{"compound": "MnRhCl6", "space_group": "C2", "system": "2D slab, 1 layer", "method": "rev-vdW-DF2", "largest atomic spin magnetic moment [μB]": 3.648}
{"compound": "MoNCl3", "space_group": "P-1", "system": "neutral N vacancy (site 2 of 2), 40-atom cell", "method": "B3LYP", "remark": "doubtful: the result may have an error that comes from the set-up or the analysis", "largest atomic spin magnetic moment [μB]": 0.860}
{"compound": "In2MnNiO6", "space_group": "P21/c", "system": "(010) surface, 10.6 Å film", "method": "r2SCAN+rVV10", "largest atomic spin magnetic moment [μB]": 2.756}
{"compound": "Pb2FeTaO6", "space_group": "I4/m", "method": "rMS-RPBEl", "remark": "not the ground state", "largest atomic spin magnetic moment [μB]": 4.121, "measured": "Pb2FeTaO6 (alloy, R3m): ordered moment 3.08 μB (for Fe, 10 K, neutron powder diffraction)"}
{"compound": "GdNbO4", "space_group": "C2/c", "method": "mBEEF", "largest atomic spin magnetic moment [μB]": 6.823}
{"compound": "VH4O2ICl", "space_group": "Cm", "method": "DD-r2SCANH", "remark": "not the ground state", "largest atomic spin magnetic moment [μB]": 2.692}
{"compound": "MnSe2O5", "space_group": "C2/c", "method": "PBEsol", "largest atomic spin magnetic moment [μB]": 4.230}
{"compound": "CrPS4", "space_group": "C2/m", "system": "2D slab, 1 layer", "method": "rev-vdW-DF2", "largest atomic spin magnetic moment [μB]": 2.779}